Computed values

rVV10 gives C6H2F2N2O (space group P212121) a volume of 11.2 Å³/atom. PBEsol predicts that NbIr2Al5 (space group No. 139) has a volume of 14.8 Å³/atom. PBEsol predicts that RbScGaF7 (space group No. 38) (+2.4% [001] uniaxial strain) has a volume of 13.6 Å³/atom. PET-MAD-S 1.6 (machine-learned potential) predicts that Ta7Ni (space group No. 139) (under 1.5 GPa pressure) has a volume of 16.9 Å³/atom. PET-OMat-S (machine-learned potential) gives K2H4CoS2O10 (space group P-1) a volume of 12.3 Å³/atom. MACE-MPA-0 (machine-learned potential) predicts that WFeCo4Al2 (space group No. 166) has a volume of 12.1 Å³/atom. r²SCAN gives Co4NiPt4Cu (space group No. 8) (under 1.5 GPa pressure) a volume of 12.9 Å³/atom. As measured, KCdN3O6 (R3) has a volume of 13.80 Å³/atom (diffraction). CAM-B3LYP gives KCdN3O6 (space group R3) a volume of 14.0 Å³/atom. optB88-vdW gives LiF5 (space group No. 141) a volume of 11.7 Å³/atom. PBEsol gives ordered MgSi0.5Ge0.5PAs (space group No. 1) (P1 atomic arrangement with 50% mixed pairs) a volume of 22.7 Å³/atom. In the lab, Nb3B4 (Immm) shows a volume of 10.97 Å³/atom (diffraction). PBEsol gives Nb3B4 (space group No. 71) a volume of 10.3 Å³/atom. In experiments on unstrained Ni3Sn (Pm-3m), the volume is 13.03 Å³/atom (diffraction). optB88-vdW predicts that L12 Ni3Sn (space group Pm-3m) (-0.5% biaxial strain in the (001) plane) has a volume of 13.0 Å³/atom. PBEsol gives Cu6Ge (space group No. 166) a volume of 12.0 Å³/atom. PBEsol gives KSeO4 (space group No. 2) (+2.25% [100] uniaxial strain) a volume of 17.7 Å³/atom. HSE06 predicts that Y2Se3 (space group No. 164) has a volume of 26.8 Å³/atom. HISS predicts that Mg3LuSc2N3O3 (space group No. 12) has a volume of 10.9 Å³/atom.